compound; space group; system; theory; remark; theoretical direct gap E_g,dir [eV]; lab value
beta-SnSe; Cmcm; +2% biaxial strain in the (010) plane; rev-vdW-DF2; -; 0.414; unstrained SnSe (orthorhombic, Pnma): smallest direct gap = 1.2 eV (300 K)
ordered Al0.25Ga0.75Te0.375Se0.375S0.25; Pm, monoclinic; at 6 gigapascals; r²SCAN+D3(BJ); -; 0.901; -
AsAl2BN4; Pm; -; PBE+D3; -; 2.368; -
BiSb5Te9; -; 2D form, +2% uniaxial strain along the shortest lattice vector; PBE+D3(BJ); -; 0.837; -
half-Heusler YPdBi; F-43m; -; DFT (LDA); doubtful: the gap is so narrow that the bands may be crossed or inverted; 0.123; band gap = 0.1 eV (4.6 K, scanning tunnelling spectroscopy)
ordered CsAuBr1.5Cl1.5; Fmm2, orthorhombic; -; PBE0@PBE; -; 1.984; -
disilicon dinitride oxide; Cmc21, orthorhombic; ε_biax = +1.2% in the (010) plane; HSE06@PBE; -; 6.287; -
ordered In0.5Al0.5P0.5Sb0.5; Pmm2, orthorhombic; -; PBE+D3; -; 0.312; -
SiGe3O8; C2; -; DFT-HSE06; -; 5.796; -
Sc6InN7; R-3m, rhombohedral; -; RPBE; -; 1.220; -
Ga5AlP3As3; Pmm2, orthorhombic; ε_[001] = -2%, uniaxial; HSE06@PBE; -; 1.842; -
NaCl-type lithium iodide; -; at 1 gigapascals; B3LYP; -; 5.957; LiI (rock salt, Fm-3m) at ambient pressure: band gap = 6.1 eV (mostly low-temperature values)